formula & symmetry & system & method & remark & result & experimental value \\
\hline
Ni$_3$TeO$_6$ & R3, rhombohedral & - & r2SCAN & - & highest spin magnetic moment among all atomic sites 1.666 μB & ordered moment = 1.93 μB (for Ni, 1.5 K, neutron powder diffraction) \\
gold aluminum chromium sulfide (AuAlCr$_4$S$_8$) & F$\bar{4}$3m, cubic & ferromagnetic configuration & PBE & - & highest spin magnetic moment among all atomic sites 2.909 μB & - \\
magnesium manganese selenide (MgMnSe$_2$) & P$\bar{4}$m2, tetragonal & - & PBE+U & - & highest spin magnetic moment among all atomic sites 4.586 μB & - \\
CdMnSSe & Cm, monoclinic & sheared by +1.2% between the [010] and [001] axes & r2SCAN & - & highest spin magnetic moment among all atomic sites 4.303 μB & - \\
molybdenum chromium nitride (Mo$_3$CrN$_4$) & C2/m, monoclinic & uniaxial strain ε = +0.5% along [0001] & HSE06 & - & highest spin magnetic moment among all atomic sites 2.260 μB & - \\
chromium fluoride (CrF$_3$) & R$\bar{3}$c, rhombohedral & ε$_{biax}$ = +1.2% in the (0001) plane & PBEsol+U & - & highest spin magnetic moment among all atomic sites 2.860 μB & unstrained CrF3 (rhombohedral VF3 type, R-3c): ordered moment = 3 μB (for Cr, neutron diffraction) \\
Bi4CrAl7O18 & P2 & - & r2SCAN & - & highest spin magnetic moment among all atomic sites 2.860 μB & - \\
WCrO$_3$F$_2$ & P2$_1$/m, monoclinic & - & PBE+U & - & highest spin magnetic moment among all atomic sites 3.750 μB & - \\
intermetallic Mo$_2$Ni$_3$Sn & P6$_3$/mmc, hexagonal & - & PBE & - & highest spin magnetic moment among all atomic sites 0.150 μB & - \\
yttrium nickel aluminum sulfide (Y$_3$NiAlS$_7$) & P6$_3$, hexagonal & ferromagnetic configuration & PBE & - & highest spin magnetic moment among all atomic sites 1.195 μB & - \\
titanium vanadium oxide (Ti$_3$VO$_8$) & C2/m, monoclinic & +3% strain along [010], no Poisson relaxation & r2SCAN & - & highest spin magnetic moment among all atomic sites 0.964 μB & - \\
orthorhombic MoCoO3F2 & Cmcm & - & PBE+U & - & highest spin magnetic moment among all atomic sites 2.790 μB & - \\
TiFeO3 & R3c & - & PBEsol & - & highest spin magnetic moment among all atomic sites 3.387 μB; energy relative to the R$\bar{3}$ phase 34.37 meV/atom & TiFeO3 (ilmenite, R-3): ordered moment = 4 μB (for Fe) \\
intermetallic MnNi$_2$Cu & Cmmm, orthorhombic & uniaxial strain ε = +1% along [100] & LDA & - & highest spin magnetic moment among all atomic sites 2.623 μB; E$_{strain}$ 0.714 meV/atom; uniaxial stress σ (positive in tension) 2.113 GPa & - \\
intermetallic MnNi & Amm2, orthorhombic & - & r2SCAN & - & highest spin magnetic moment among all atomic sites 3.245 μB & - \\
iron indium oxide (FeInO$_3$) & R32, rhombohedral & - & HSE06 & not the ground state & highest spin magnetic moment among all atomic sites 4.054 μB & - \\
CsVBr3 & P63/mmc & +4.5% biaxial strain in the (10-10) plane & r2SCAN & not the ground state & highest spin magnetic moment among all atomic sites 2.597 μB; E$_{strain}$ 13.46 meV/atom; average in-plane stress (σ$_{xx}$ + σ$_{yy}$)/2 (tensile > 0) 1.340 GPa & unstrained CsVBr3 (P63/mmc): ordered moment = 1.87 μB (for V, neutron diffraction) \\
calcium manganese nitride (Ca$_2$Mn$_2$N) & P4/mmm, tetragonal & ε$_{biax}$ = -0.5% in the (001) plane & PBEsol & doubtful: differences from other cells or methods may come from unequal k-meshes, smearings or other settings & highest spin magnetic moment among all atomic sites 3.860 μB & - \\
intermetallic Fe$_5$Co$_4$Ni & R$\bar{3}$m, rhombohedral & - & rSCAN & - & highest spin magnetic moment among all atomic sites 2.980 μB & - \\
cadmium manganese sulfide (CdMnS$_2$) & R3m, rhombohedral & - & PBE & not the ground state & highest spin magnetic moment among all atomic sites 4.153 μB & - \\
NiMoO$_3$F$_2$ & Cmcm, orthorhombic & - & r2SCAN & - & highest spin magnetic moment among all atomic sites 1.760 μB & - \\
copper indium fluoride (CuInF$_4$) & R$\bar{3}$m, rhombohedral & - & PBE+U & - & highest spin magnetic moment among all atomic sites 0.000 μB & - \\
CrVO4-type PVO$_4$ & Cmcm, orthorhombic & uniaxial strain ε = -2.4% along [100] & r2SCAN & not the ground state & highest spin magnetic moment among all atomic sites 1.890 μB & unstrained PVO4 (Cmcm): ordered moment = 0.8 μB (for V, 2 K, neutron powder diffraction) \\
strontium iron fluoride (Sr$_2$Fe$_2$F$_9$) & P2$_1$, monoclinic & - & PBE+U & - & highest spin magnetic moment among all atomic sites 4.410 μB & - \\